{"compound": "In4Ga2O9", "space_group": "Cmcm", "method": "HSE06", "calculated direct band gap [eV]": 3.05, "calculated E_g (with SOC) [eV]": 2.98, "ρ_calc [g cm⁻³]": 6.82, "ΔE vs. competing phases [meV atom⁻¹]": 26}
{"compound": "Sr3SiO", "space_group": "Pnma", "method": "r2SCAN+rVV10", "calculated direct band gap [eV]": 0.48, "lab value": "optical gap 0.84 eV (from a Tauc plot for a direct gap, at room temperature, by diffuse reflectance, on a pressed powder)"}
{"compound": "GeAs2O7", "space_group": "P-1", "method": "HSE06", "calculated direct band gap [eV]": 4.77, "calculated E_g (with SOC) [eV]": 4.71}
{"compound": "Ba2Sr4C9", "space_group": "C2/m", "method": "HSE06", "calculated direct band gap [eV]": 1.43, "calculated E_g (with SOC) [eV]": 1.27}
{"compound": "Ba3Cu2Se2F4", "space_group": "I4/mmm", "method": "HSE06", "calculated direct band gap [eV]": 2.72, "calculated E_g (with SOC) [eV]": 2.64, "ρ_calc [g cm⁻³]": 5.70, "ΔE vs. competing phases [meV atom⁻¹]": 4}
{"compound": "Bi8In3IrTa4O28", "space_group": "P1", "method": "HSE06", "calculated direct band gap [eV]": 2.41, "calculated E_g (with SOC) [eV]": 1.85, "ρ_calc [g cm⁻³]": 8.93, "ΔE vs. competing phases [meV atom⁻¹]": 23}
{"compound": "Mg3Cd3Zn2S8", "space_group": "R3m", "method": "HSE06", "calculated direct band gap [eV]": 3.02, "calculated E_g (with SOC) [eV]": 3.00}
{"compound": "Cu2Mg11Zn15Te27", "space_group": "R3m", "method": "r²SCAN", "calculated direct band gap [eV]": 1.34}
{"compound": "YInTe2", "space_group": "R-3m", "method": "HSE06", "calculated direct band gap [eV]": 1.24, "calculated E_g (with SOC) [eV]": 0.16}
{"compound": "Mg2Te3O8", "space_group": "C2/c", "method": "HSE06", "calculated direct band gap [eV]": 4.86, "calculated E_g (with SOC) [eV]": 4.76}
{"compound": "Be3Al4As4Te3", "space_group": "P6_3", "method": "HSE06", "calculated direct band gap [eV]": 2.79, "calculated E_g (with SOC) [eV]": 2.33, "ρ_calc [g cm⁻³]": 4.27, "ΔE vs. competing phases [meV atom⁻¹]": 22}
{"compound": "Ag2SnBr4", "space_group": "I4/mmm", "method": "HSE06", "calculated direct band gap [eV]": 1.53}
{"compound": "Ba2P2S6", "space_group": "P2_1/c", "method": "HSE06", "calculated direct band gap [eV]": 4.26, "lab value": "band gap 4.3 eV (powder, 295 K, UV-vis diffuse reflectance)"}
{"compound": "PbIn15O24", "space_group": "R-3", "method": "HSE06", "calculated direct band gap [eV]": 1.35, "calculated E_g (with SOC) [eV]": 0.88, "ρ_calc [g cm⁻³]": 7.27, "ΔE vs. competing phases [meV atom⁻¹]": 19}
{"compound": "GeNb2Te4", "space_group": "P2_1/c", "method": "HSE06", "calculated direct band gap [eV]": 0.49, "calculated E_g (with SOC) [eV]": 0.22}
{"compound": "DyGaO3", "space_group": "Fddd", "method": "HSE06", "remark": "4f levels left out", "calculated direct band gap [eV]": 4.79}
{"compound": "Ba3In2O6", "space_group": "R-3c", "method": "HSE06", "calculated direct band gap [eV]": 4.27, "calculated E_g (with SOC) [eV]": 3.98, "lab value": "Ba3In2O6 (tetragonal, I4/mmm): band gap 2.8 eV (powder)"}
{"compound": "SrAl2O4", "space_group": "P21", "method": "r2SCANh", "calculated direct band gap [eV]": 5.89, "ρ_calc [g cm⁻³]": 3.59, "ΔE vs. competing phases [meV atom⁻¹]": -7, "lab value": "band gap 6.5 eV"}
{"compound": "Li2CdGeO4", "space_group": "Pmn21", "method": "HSEsol", "calculated direct band gap [eV]": 4.37, "ρ_calc [g cm⁻³]": 4.80, "ΔE vs. competing phases [meV atom⁻¹]": -19}
{"compound": "La3SbO7", "space_group": "Cmcm", "method": "HSE06", "calculated direct band gap [eV]": 5.05, "calculated E_g (with SOC) [eV]": 4.71, "ρ_calc [g cm⁻³]": 6.56, "ΔE vs. competing phases [meV atom⁻¹]": -60}
{"compound": "Na2Mo3Se4", "space_group": "P-1", "method": "HSE06", "calculated direct band gap [eV]": 1.88, "calculated E_g (with SOC) [eV]": 1.79}
{"compound": "Ac2Si2S7", "space_group": "P-1", "method": "HSE06", "calculated direct band gap [eV]": 3.48, "calculated E_g (with SOC) [eV]": 3.43}
{"compound": "SrSnO2", "space_group": "Pmmn", "method": "HSE06", "calculated direct band gap [eV]": 1.89, "calculated E_g (with SOC) [eV]": 1.79}
{"compound": "PbSb2O6-type SrSb2O6", "space_group": "P-31m", "method": "HSE06", "calculated direct band gap [eV]": 5.06, "calculated E_g (with SOC) [eV]": 4.83, "lab value": "band gap 5.0 eV (powder, optical)"}
{"compound": "double half-Heusler Ti2FeNiSb2", "space_group": "I-42d", "method": "r²SCAN", "calculated direct band gap [eV]": 1.11, "calculated E_g (with SOC) [eV]": 0.75}
{"compound": "Y3BiO3", "space_group": "C2/m", "method": "PBEsol", "calculated direct band gap [eV]": 0.63}
{"compound": "ThTa4S8", "space_group": "P63/mmc", "method": "HSE06", "calculated direct band gap [eV]": 1.13, "calculated E_g (with SOC) [eV]": 0.92}
{"compound": "Mg2ZrO4", "space_group": "C2/m", "method": "HSE06", "calculated direct band gap [eV]": 5.57}
{"compound": "Ba2ScInTeSe4", "space_group": "Cmc2_1", "method": "HSE06", "calculated direct band gap [eV]": 1.40, "calculated E_g (with SOC) [eV]": 1.29}
{"compound": "Sn2Ge3Si14", "space_group": "C2221", "method": "HSE06", "calculated direct band gap [eV]": 1.14}
{"compound": "SbAs3Se6", "space_group": "P2_1/m", "method": "HSE06", "calculated direct band gap [eV]": 1.08}
{"compound": "orthorhombic perovskite SrHfO3", "space_group": "Pnma", "method": "HSE06", "calculated direct band gap [eV]": 5.87, "calculated E_g (with SOC) [eV]": 5.76, "lab value": "SrHfO3 (Pnma): band gap 6.1 eV (film, spectroscopic ellipsometry)"}